Computed values

PET-OMAD-S (machine-learned potential) gives Co3 Ni1 Si4 (space group R3) (-2% biaxial strain parallel to (0001)) an atomic volume of 10.4 Å³/atom. r²SCAN predicts that Hf3ZrS8 (space group P2/m) has a hole effective mass (harmonic mean over directions) of 0.659 m₀. HSE06@PBE predicts that NaBiS₂ (sodium bismuth disulfide) (space group I4₁/amd) (+3% biaxial strain parallel to (001)) has a computed energy gap of 1.25 eV. Experiment gives NaBiS2 (alloy, Fm-3m) a band gap of 1.4 eV (nanostructure, optical absorption). GGA-PBEsol gives a 2D sheet of Nb1 Te4 W1 (strained +1% along both in-plane axes) a mean nearest-neighbour distance of 2.733 angstrom, a geometric thickness (center to center of the outermost atoms) of 3.807 angstrom, a smallest first-neighbour distance of tellurium of 2.712 angstrom and a largest Te–ligand distance in the first coordination shell of 2.804 angstrom.